First-principles data

Within r2SCAN+U, KCoMnF₇ (P1̄) is found to have a volume of 13.5 Å³/atom.

V₂AlB₆ (R3̄m) was studied in DFT (PBE), where its volume equals 8.0 Å³/atom.

Within r2SCAN meta-GGA, CsRuF₃ (P4/mmm) is found to have a volume of 18.0 Å³/atom.

K₃Na₃As₂ (Pn3̄m) was studied in r2SCAN meta-GGA, where its volume equals 26.8 Å³/atom.

Within r2SCAN+rVV10, TlAlTe₂ (P2₁/c) is found to have a volume of 32.4 Å³/atom.

Within r2SCAN meta-GGA, Ba₃Nb₂Tc₂O₁₂ (P4/mmm) is found to have a volume of 13.6 Å³/atom.

Within r2SCAN meta-GGA, ZrCoRuAl (I-4m2) is found to have a volume of 14.7 Å³/atom.

Within r2SCAN meta-GGA, Cs₂CrO₃ (Cmcm) is found to have a volume of 22.4 Å³/atom.

Within r2SCAN meta-GGA, RbAlTiO₄ (Imm2) is found to have a volume of 17.5 Å³/atom.

Within DFT (PBE), Sr2CoReO6 (I4/m) is found to have a volume of 12.5 Å³/atom. Experimentally, it has a volume of 12.30 Å³/atom (diffraction).

Li4Mn2As3 (I4/mmm) was studied in DFT (PBE), where its volume equals 17.7 Å³/atom.

Ba₂SiO₄ (P3̄m1) was studied in DFT (PBE), where its volume equals 17.6 Å³/atom. Experiment gives Ba2SiO4 (Pnma) a volume of 15.84 Å³/atom (diffraction).

Er₇Au₂ (C2/c) was studied in r2SCAN meta-GGA, where its volume equals 27.9 Å³/atom.

Within r2SCAN meta-GGA, Ba₂Mg₄PtHg₃ (P4mm) is found to have a volume of 26.8 Å³/atom.

CsThPS (Pnma) was studied in r2SCAN meta-GGA, where its volume equals 32.7 Å³/atom.

Within r2SCAN+U, Li₅Fe₃F₁₂ (P1) is found to have a volume of 10.3 Å³/atom.